Simulation summary

At the AM05 level, strontium titanium tin oxide (SrTi₂SnO₆) (P4/mmm) (at 3 gigapascals) shows a mean atomic volume of 11.7 Å^3/atom. According to PET-OMAD-S+D3(BJ) (machine-learned potential), Al₅As₃Sb₂ (C2) has a bulk modulus B_0 of 64 GPa. At the LAK level, Li₄H₃O₃I (P2₁/m) (remark: doubtful: it includes the strain energy of another functional's geometry) shows a ΔH_f of -1.70 eV/atom. According to DFT (PBEsol), iron aluminum fluoride (FeAlF₅) (Immm) (under uniaxial strain of +1.5% in the [010] direction) has a largest Fe–ligand distance in the first coordination shell of 1.931 angstrom and a ⟨ε_⊥⟩ of -0.207 %. At the DFT (PBE) level, gallium aluminum nitride (GaAl₂N₃) (P3m1) (biaxial ε_∥ = +1%, (112̄0) plane) shows a calculated min. direct gap of 2.816 eV. When GaAl2N3 (alloy, P63mc) is measured, the band gap is 4.87 eV (film, optical transmittance and reflectance). According to rSCAN, BiSb (bismuth antimonide) (Fm3̄m) (remark: doubtful) has an electronic density of states near the Fermi level (within about 0.2 eV) of 0.178 states/eV per atom and an average band velocity magnitude at E_F of 6.953 10⁵ m/s. According to DFT (PBE), rock-salt InN (Fm-3m) has a polycrystalline shear modulus in the Voigt-Reuss-Hill approximation of 95.46 GPa, a Young's modulus E in the Hill approximation of 239.0 GPa, a c11 of 252.0 GPa, a c12 of 114.6 GPa and a c44 of 119.0 GPa. At the DFT (r2SCAN) level, cubic mercury telluride (F4̄3m) shows a speed of sound (longitudinal, polycrystalline) of 2.758 km/s, a transverse acoustic velocity v_T in polycrystalline form of 1.340 km/s and an elastic Debye temperature θ_D of 136.4 K. Measurements on it find a longitudinal speed of sound of 2.76 km/s (298 K) and a Debye temperature of 147.5 K (calorimetric, limit T to 0 K). According to DFT (PBE), TaSbO₅ (Cmcm) has a largest Sb–ligand distance in the first coordination shell of 1.939 angstrom. At the DFT (PBE) level, Cu₃BiP₂Cl₂ (Fmm2) shows a ΔH_f of -0.14 eV/atom. According to DFT (PBEsol), TaNbC2 (C2/m) has a calculated E_g of 0.00 eV. According to optB88-vdW+U, VCuCl₂F (C2/m) (at 1.5 gigapascals) has a largest atomic spin magnetic moment of 2.660 Bohr magnetons.